DFT results

r2SCAN meta-GGA run on monoclinic Ti2CoGe2 [C2/m], P = 15 GPa finished: average volume per atom = 13.6 Å^3/atom
DFT-LDA run on rhombohedral Sn2Ge5Se7 [R-3m] finished: average volume per atom = 22.9 Å^3/atom
HSE06+D3 run on CO2 [Pbcn] finished: average volume per atom = 15.5 Å^3/atom; vs experiment: CO2 (Pa-3): volume 14.82 Å³/atom (150 K, diffraction)
N12 run on chalcopyrite ZnSnAs2 [I-42d] finished: average volume per atom = 25.1 Å^3/atom; vs experiment: volume 25.04 Å³/atom (diffraction)
r2SCAN+rVV10 run on NiAs-type BaO [P63/mmc] finished: average volume per atom = 20.2 Å^3/atom
PBEsol+D3(BJ) run on cubic NO2 [Im-3] finished: average volume per atom = 13.4 Å^3/atom; vs experiment: volume 12.94 Å³/atom (100 K, diffraction)
DFT (PBEsol) run on trigonal BaMgAg2V2O8 [P-3], ε_[0001] = -1.6%, uniaxial finished: average volume per atom = 13.2 Å^3/atom
r2SCAN meta-GGA run on hexagonal RhCo3 [P-6m2] finished: average volume per atom = 11.7 Å^3/atom
r2SCAN meta-GGA run on tetragonal La2CoGa8 [P4/mmm], ε_[100] = -2%, uniaxial finished: average volume per atom = 19.4 Å^3/atom
PET-OMat-S (machine-learned potential) run on CrPt5 [P4/mmm], +1% biaxial strain in the (001) plane finished: average volume per atom = 15.1 Å^3/atom
rVV10 run on monoclinic SnF4 [C2/c] finished: average volume per atom = 11.7 Å^3/atom; vs experiment: SnF4 (I4/mmm): volume 13.01 Å³/atom (diffraction)
SevenNet-l3i5 (machine-learned potential) run on monoclinic BaTeCl [C2/m] (remark: doubtful: it relaxed to a cell whose proportions differ from the given one's by over 8%) finished: average volume per atom = 37.0 Å^3/atom
r2SCAN+rVV10 run on CaPbCu4O6 [P21/m] finished: average volume per atom = 12.9 Å^3/atom
PET-OMat-S (machine-learned potential) run on hexagonal ZnAuSb [P6_3mc], under biaxial strain of +1.5% in the (0001) plane finished: average volume per atom = 22.7 Å^3/atom
HSE06 hybrid DFT run on tetragonal Ba2CuSi2O7 [P-42_1m], P = 4 GPa finished: average volume per atom = 14.7 Å^3/atom; vs experiment: Ba2CuSi2O7 (P-421m) at ambient pressure: volume 15.19 Å³/atom (diffraction)
PET-OMat-S (machine-learned potential) run on tetragonal ordered Hf0.5Ti0.5Zr2Si2 [P4/m] finished: average volume per atom = 18.2 Å^3/atom